Calculated properties

formula, space group, case, theory, remark, computed electronic band gap [eV], observed
BeCdO2, I-42d, at 12 GPa, GW (G₀W₀@r²SCAN), -, 3.3, -
P₃O₄Br, P4/mmm, -, M06, -, 1.1, -
titanium dioxide, C2/m, lattice parameters set to HfO₂ values, TPSSh, -, 2.9, "unstrained TiO2 (anatase, I41/amd): band gap 3.2 eV (bulk)"
zinc-blende boron nitride, -, +1.5% [110]/[001] shear strain, DFT (r2SCAN), -, 5.0, "unstrained BN (cubic (zincblende), F-43m): band gap 6.0 eV (indirect)"
PtAl, Pm-3m, on the lattice of PtCu, hybrid DFT (HSE06), -, 0.0, "unstrained PtAl (P213): band gap 0 eV (a metal, no gap)"
Fr₂Tl₃InCl₆, Amm2, -, HISS+SOC, -, 3.3, -
Cu₄SnPbSe₆, Cm, -, DFT (PBEsol), -, 0.0, -
Ba2CaMgC4O12, Pm, -, hybrid DFT (HSE06), -, 6.6, -
VMoS₂Se₂, P-6m2, -, rVV10, -, 0.0, -
Na₂Ag₃F₄Br, Cm, -, DFT (PBEsol), -, 0.8, -
CaPdAlSi₂, I-4m2, (100) plane strained biaxially by +1.2%, DFT (r2SCAN), -, 0.0, -
Sc₃AlN₄, Cmmm, (001) plane strained biaxially by -0.5%, DFT (PBEsol), doubtful: the gap is so narrow that the bands may be crossed or inverted, 0.1, -
KLuO₂, P6₃/mmc, +4.5% [1-100]/[11-20] shear strain, TASK, -, 5.6, -
HfNbSe₃Te, P3m1, -, optB88-vdW, -, 0.0, -
CoNi₂Al, R-3m, lattice parameters set to CoNi₂Cu values, hybrid DFT (HSE06), -, 0.0, -
Rb₃Tl₂InO₆, C2/m, -, DFT (PBEsol), -, 1.2, -
Na₂PbSe₂O₈, R-3m, -, DD-RSH-CAM, -, 6.9, -
cassiterite (tin dioxide), -, (100) plane strained biaxially by +1.5%, HISS, -, 4.2, "unstrained SnO2 (rutile, P42/mnm): band gap 3.7 eV"
NbF2Cl2, P2/c, at 4.5 GPa, hybrid DFT (HSE06), -, 0.0, -
Cd3Al3Sb2AsSe3, Cm, -, DFT (r2SCAN), -, 1.2, -
LiZrNO, P-6m2, -, DD-RSH-CAM, -, 3.3, -
NiAs-type barium oxide, P6₃/mmc, (11-20) plane strained biaxially by -2%, sX-LDA, -, 3.5, unstrained BaO (Fm-3m): band gap 4.2 eV (single crystal)
AuPS2, Pm, "+2% biaxial strain in the (100) plane, other dimensions held", DD-r²SCANH, -, 1.7, -
Ga2BSb3, P3m1, -, DFT (LDA), -, 0.0, -
BaCd₃Te₄, P4/mmm, lattice parameters set to BaCa₃Te₄ values, rev-vdW-DF2, -, 0.0, -
strontium orthostannate, P2₁/m, at p = 4 GPa, hybrid DFT (HSE06), -, 4.3, "Sr2SnO4 (Cmce) at ambient pressure: optical gap 4.6 eV (roughly, at an unstated temperature, by optical absorption)"
In5P4Sb, I-4m2, -, HISS, -, 1.0, -
Sr2SnSiO6, P21, -, DFT (r2SCAN), -, 3.3, -
Ni₂AgAl₃, P2/m, -, hybrid DFT (HSE06), -, 0.0, -
TiZn₂, P-3m1, -, DFT (r2SCAN), -, 0.0, -
KLi₂Sb, R3m, -, DFT (LDA), -, 0.3, -
FeGa₂Te₄, P-42m, -, HISS, not the ground state, 1.3, -